First-principles data

Calculations on Ti2NbMo5 (P4/mmm) with r2SCAN yield a ρ_calc of 8.733 g/cm3, an average nearest-neighbor distance ⟨d_NN⟩ of 2.741 angstrom, an a-axis lattice constant of 6.331 angstrom and a lattice parameter c of 6.341 angstrom. Calculations on CsMg3ZnSbAs2 (Pmm2) with TPSS yield an orientationally averaged effective hole mass (harmonic average) of 0.322 m₀. Calculations on Zr2MnIn (P4/mmm) (at 7.5 GPa) with HSE06 yield a calculated band gap of 0.00 eV. With PET-OMAD-S (machine-learned potential), we obtain for ordered Mg0.8Zn0.2S (R3m) a softest optical mode frequency at q = 0 (negative if unstable) of 42.56 cm-1. Calculations on CBrN (Imm2) with rev-vdW-DF2 yield a cell volume per atom of 23.8 Å3/atom. With LAK, we obtain for NbRu5Al4 (P4/mmm) a formation energy from the elements of -0.72 eV/atom. With SevenNet-0 (machine-learned potential), we obtain for Li2CdSnS4 (I-42m) a cell volume per atom of 23.3 Å3/atom. Experiment gives Li2CdSnS4 (Pmn21) a volume of 22.48 Å³/atom (296 K, diffraction). With MACE-MPA-0 (machine-learned potential), we obtain for ordered SnS0.2Se0.6Te0.2 (I4mm) (remark: without LO-TO splitting) a highest-frequency Γ mode without LO–TO splitting of 200 cm-1.